DFT results

We ran PBE+D3(BJ) on ε-InSe (P-6m2) (+2% biaxial strain in the (0001) plane) and found that its strain normal to the (0001) plane is -1.698 %.
We ran DFT-LDA on SnSi2O6 (C222, #21) and found that its lattice constant a is 5.183 Å, its lattice constant b is 9.475 Å, its lattice constant c is 5.846 Å, its density is 3.134 g/cm³ and its mean distance to the nearest neighbour is 1.644 Å.
When zinc-blende AlAs (F-43m) (-1.5% biaxial strain in the (110) plane) is calculated with GGA-PBEsol, the static permittivity is 11.4. Experimentally, unstrained AlAs (F-43m) has a static permittivity of 10.06 (300 K).
When B6NP3Sb2 (P3m1, #156) is calculated with GGA-PBE, the energy of formation is 0.19 eV/atom.
We ran GGA-PBEsol on ScAlSi2O7 (C2, #5) and found that its mean electron mass is 1.39 m_e.
When a sheet of PbBi2Se4 is calculated with revPBE+D3, the computed smallest direct gap is 1.301 eV.
When BaCuB2O5 (C2, #5) is calculated with GGA-PBE, the volume is 13.7 Å³/atom. Experimentally, it has a volume of 13.04 Å³/atom (diffraction).
We ran GW (G0W0 from PBE) on sodium niobium oxide (NaNbO3) (R3m, #160) and found that its computed band gap is 3.65 eV. When NaNbO3 (Pbcm) is measured, the band gap is 3.4 eV (photoconductivity).
We ran rVV10 on MgGe2ZrO5 (P3m1) (+0.75% biaxial strain in the (0001) plane) (remark: without LO-TO splitting) and found that its top optical phonon is 650 cm-1.
We ran GFN1-xTB (tight binding) on Pt (Fm-3m, #225) and found that its elastic constant C11 is 197.9 GPa, its elastic constant C12 is 190.9 GPa and its elastic constant C44 is -22.97 GPa. As measured, it has a C11 of 346.7 GPa (single crystal, 300 K), a C12 of 251 GPa (cubic, single crystal, 298 K) and a C44 of 76 GPa (fcc).
We ran r2SCAN meta-GGA on BeCd4Se2Te3 (Cm) (-1% uniaxial strain along [001]) and found that its energy relative to the unstrained cell is 0.335 meV/atom and its uniaxial stress, positive in tension is -0.312 GPa.
We ran PET-OMat-S (machine-learned potential) on Sb (Pm-3m, #221) and found that its bulk modulus is 39 GPa. Measurements on Sb (R-3m) find a bulk modulus of 38.3 GPa (measurement temperature between 1 and 300 K).